[SevenNet-l3i5 (machine-learned potential)] SrPbHf2O6 [I-42m]: softest optical mode frequency at q = 0 (negative if unstable) = -78.15 cm^-1
[DFT-PBE] tetragonal CuMnAs, (001) biaxial strain, ε = +1.5%: atomic volume = 15 Å³/atom
[DFT-PBE] Y2CoZn4Pb4 [Pmm2], -1% biaxial strain in the (010) plane: atomic volume = 22 Å³/atom
[MACE-MPA-0 (machine-learned potential)] Cu3Ag3Sn2 [Pmm2, No. 25] (remark: without LO-TO splitting): highest optical phonon frequency at Γ = 165 cm^-1
[PBE+D3(BJ)] In2Ga3AlSb6 [P3m1, No. 156], [1-100], [11-20] shear strain component = +3%: E_strained − E_unstrained = 2.121 meV/atom, shear stress τ = 0.776 GPa
[DFT-r2SCAN] GaAlNP [P3m1]: atomic volume = 15 Å³/atom
[DFT-PBEsol] calcium nitride bromide [R-3m, No. 166], (0001) biaxial strain, ε = +1.5%: atomic volume = 20 Å³/atom
[DFT-r2SCAN] V4GaTe8 [F-43m, No. 216]: density ρ = 6.195 g cm⁻³, nearest-neighbor distance averaged over all atoms = 2.662 angstrom, lattice parameter a = 11.15 angstrom, avg. 1NN shell distance (Te site) = 2.756 angstrom
[DFT-PBE] wurtzite aluminum antimonide [P63mc, No. 186], (0001) biaxial strain, ε = -2.4% (remark: without LO-TO splitting): highest optical phonon frequency at Γ = 320 cm^-1; vs measured: unstrained AlSb (F-43m): highest zone-centre phonon 319 cm⁻¹ (infrared reststrahlen reflectivity)
[DFT-PBE] ZrTi6N7 [R-3m, No. 166]: atomic volume = 10 Å³/atom
[DFT-r2SCAN] Ga5NSb4 [P4/mmm, No. 123] (remark: doubtful): average DOS within approximately ±0.2 eV of the Fermi level = 0.411 states/eV per atom
[DFT-PBEsol] Sc3Al [P63/mmc, No. 194]: average DOS within approximately ±0.2 eV of the Fermi level = 1.503 states/eV per atom
[PET-OMAD-S (machine-learned potential)] ordered YSc0.5Al0.5N2 [R-3m, No. 166]: polycrystalline shear modulus in the Voigt-Reuss-Hill approximation = 107.1 GPa, aggregate Young's modulus Y (VRH) = 269.2 GPa, C11 = 323.9 GPa, C12 = 122.3 GPa, C13 = 96.49 GPa, C33 = 379.9 GPa
[DFT-PBE] ordered PtCoSi0.5Ge1.5 [Pm, No. 6]: density ρ = 10.61 g cm⁻³, nearest-neighbor distance averaged over all atoms = 2.399 angstrom, lattice parameter a = 5.404 angstrom, unit-cell parameter b = 3.569 angstrom, cell parameter along the c axis = 6.119 angstrom, interaxial angle β in the conventional cell = 90.27 deg
[DFT-r2SCAN] ordered Ti0.5Zr0.5O2 [Cmmm, No. 65], at the lattice parameters of HfZrO4 (remark: doubtful): average electron effective mass = 1.06 m_0
[rigid-ion Morse (force field)] B4 magnesia, [1-100], [11-20] shear strain component = +1.12%: E_strained − E_unstrained = 0.130 meV/atom, shear stress τ = 0.308 GPa
[GLLB-SC] MgGa2GeN4 [I-4, No. 82], (110) biaxial strain, ε = +1.5%: computed lowest direct bandgap = 3.101 eV
[PBE+D3(BJ)] ordered BiTe0.5Se0.5 [P3m1, No. 156], +1% [11-20] uniaxial strain: lattice parameter a = 4.323 angstrom, cell parameter along the c axis = 23.03 angstrom, density ρ = 8.297 g cm⁻³, nearest-neighbor distance averaged over all atoms = 3.014 angstrom, shortest Bi–neighbor distance in the first coordination shell = 2.894 angstrom, distance from bismuth to the furthest atom in its first coordination sphere = 3.367 angstrom
[PET-MAD-S 1.6 (machine-learned potential)] TiW [Cmmm, No. 65]: atomic volume = 16 Å³/atom
[DFT-PBE] CaMgNb2P4 [P4/mmm, No. 123] (remark: without LO-TO splitting): highest optical phonon frequency at Γ = 445 cm^-1
[rSCAN] ordered In0.5Al0.5Bi [P-4m2, No. 115]: atomic volume = 36 Å³/atom
[MACE-MPA-0 (machine-learned potential)] CuZnO2 [R3m, No. 160]: incompressibility = 126 GPa
[DFT-PBEsol] MgAl4SnN6 [Cm, No. 8]: average of the 4 shortest interatomic distances from the Sn site = 2.077 angstrom
[DFT-PBE] AuInSTe [R3m, No. 160] (remark: doubtful: the average over energy may be far from the value at the Fermi level itself, and can even change the other way): average DOS within approximately ±0.2 eV of the Fermi level = 0.083 states/eV per atom
[MACE-MPA-0 (machine-learned potential)] Ta2GeSi3 [Amm2]: atomic volume = 15 Å³/atom
[PET-OMat-S (machine-learned potential)] TiSi2-type titanium digermanide, (001) biaxial strain, ε = -2.25%: E_strained − E_unstrained = 10.51 meV/atom, average in-plane stress (σ_xx + σ_yy)/2 (tensile > 0) = -4.828 GPa
[DFT (LDA)] ZrBeSi [P63/mmc, No. 194], (11-20) biaxial strain, ε = -2%: average in-plane stress (σ_xx + σ_yy)/2 (tensile > 0) = -7.578 GPa
[DFT-r2SCAN] manganese monoxide [R-3m, No. 166]: maximum atom-resolved spin moment = 4.425 μB; vs measured: ordered moment 4.7 μB (NaCl type, rhombohedrally distorted, for Mn)
[DFT-PBEsol] PtNiSi2 [Pm], +4.5% shear strain between [100] and [010]: average DOS within approximately ±0.4 eV of the Fermi level = 0.241 states/eV per atom, E_strained − E_unstrained = 8.672 meV/atom, shear stress τ = 4.759 GPa
[LAK] Mn2AlBi [Pmn21, No. 31] (remark: doubtful: it includes the strain energy of another functional's geometry): ΔH_f = 0.3 eV atom⁻¹
[rev-vdW-DF2] CdSnO2 [P4mm, No. 99] (remark: doubtful: the cell is unstable against strain in DFT): C11 = 40.18 GPa, C12 = 56.28 GPa, C13 = 13.13 GPa, C33 = 25.96 GPa, C44 = -18.70 GPa
[PET-OMat-S (machine-learned potential)] ordered Hf0.75Zr0.25N [C2/m, No. 12], +2% [001] uniaxial strain: E_strained − E_unstrained = 4.133 meV/atom, axial stress under uniaxial loading (tensile positive) = 5.651 GPa